Experiment gives TiO2 (anatase, I41/amd) a smallest direct gap of 3.98 eV (experiment quoted from earlier work). With GW (G0W0 from PBE), we obtain for cubic titanium dioxide (Fm-3m) a computed smallest direct gap of 3.002 eV.